Simulation summary

[PBEsol] TiHfCN in R3m, (11-20)-oriented surface, 4.7 Å film: N(E) within ~0.2 eV of E_F = 0.348 states/eV per atom
[LDA] Bi5SbTe3Se6, 2D slab (remark: doubtful): IP = 5.6 eV
[PBE] orthorhombic PdGe: enthalpy of formation = -0.5 eV/atom
[WC] ordered Hf0.5Ti0.5O2 in P2/c, (001)-oriented surface, 5.1 Å film (remark: doubtful: it includes the strain energy of another functional's geometry): surface energy σ = 1.2 J/m²
[r2SCAN+D3(BJ)] Sb2Se3 in Pnma, 2D slab, 2 layers: IP = 5.1 eV [expt.: Sb2Se3 (orthorhombic, Pbnm setting, Pnma): ionisation energy = 5.13 eV ((100) face, XPS valence band edge and secondary electron cut-off)]
[LDA] MoP in P-6m2, (11-20) surface, 6.4 Å film: N(E) within ~0.2 eV of E_F = 0.754 states/eV per atom
[PBE+D3(BJ)] intermetallic Li3Bi in P63/mmc, (0001)-oriented surface, 17.0 Å film: IP = 2.7 eV [expt.: Li3Bi (Fm-3m): ionisation energy = 3.6 eV (photoemissive threshold)]
[r2SCAN] gold oxide (Au2O3) in Fdd2, (010)-oriented surface, 6.4 Å film: conduction band minimum below the vacuum level = 6.4 eV
[r2SCAN] MoSi2-type Au2Al, (001)-oriented surface, 17.5 Å film: electron work function = 4.9 eV
[PBEsol] LiNbO3-type LiTaO3, (11-20)-oriented surface, 10.3 Å film: IP = 6.8 eV
[r2SCAN] bcc Li, neutral point defect Li_i, 54-atom cell: max. displacement of host atoms = 1.002 angstrom
[PBE] manganese arsenide (MnAs) in Pnma, (100)-oriented surface, 8.1 Å film: N(E) within ~0.2 eV of E_F = 0.559 states/eV per atom, spin polarization ratio near the Fermi energy = -17.67 %, largest local spin magnetic moment μ_spin = 3.457 μB
[PBE] NiSbS in P213: length of lattice vector a = 5.956 angstrom, theoretical density = 6.682 g cm⁻³, mean nearest-neighbor separation = 2.441 angstrom, shortest interatomic contact = 2.378 angstrom [expt.: a = 5.91 Å (ullmannite, X-ray diffraction), density = 6.65 g/cm³ (ullmannite, specific gravity of mineral)]
[r2SCAN] GeSb2Se4 in R3m, 2D slab, 1 layer (remark: doubtful): conduction band minimum below the vacuum level = 5.5 eV
[vdW-DF2] TiSSe in P63mc, sheet, 2 layers: theoretical VBM–CBM gap = 0.0 eV
[GFN1-xTB (tight binding)] ZrSSe in P-6m2, neutral point defect V_S, 24-atom cell (remark: doubtful: it relaxed to a cell whose proportions differ from the given one's by over 8%): N(E) within ~0.4 eV of E_F = 0.649 states/eV per atom
[AM05] skutterudite CoAs3, neutral point defect Co_i, 32-atom cell (remark: doubtful: the moment doesn't fit the electron count, so bands are partly filled on this k-mesh): net magnetic moment of the simulation cell (spin only) = 0.675 μB, largest local spin magnetic moment μ_spin = 0.397 μB
[optB88-vdW] Ga4AlAs5 in Imm2: enthalpy of formation = -0.4 eV/atom
[MACE-MPA-0 (machine-learned potential)] wurtzite MgO, neutral point defect H_i, 48-atom cell, O-rich: defect formation enthalpy ΔH_f = 1.2 eV
[HSE06@PBE] c-Na3SbS4, (001)-oriented surface, 10.7 Å film: theoretical VBM–CBM gap = 3.2 eV
[SevenNet-0 (machine-learned potential)] ordered Ba0.5Sr0.5TiO3 in Pmm2: mean atomic volume = 13 Å³ per atom
[HSE06@PBE] ordered PbS0.5Se0.5 in R-3m, (11-20)-oriented surface, 8.6 Å film: IP = 5.0 eV
[PBE] tantalum oxide (Ta2O5) in Pbam, point defect As_O (site 1 of 3), 1 in 20 (remark: doubtful: it includes the strain energy of another functional's geometry): substitution energy E_sub = 5.3 eV
[MACE-MPA-0 (machine-learned potential)] ordered Ge0.5Si0.5CrTe3 in R3, neutral point defect V_Cr (site 2 of 2), 30-atom cell, from the pure elements (remark: doubtful: it includes the strain energy of another functional's geometry): defect formation enthalpy ΔH_f = 1.9 eV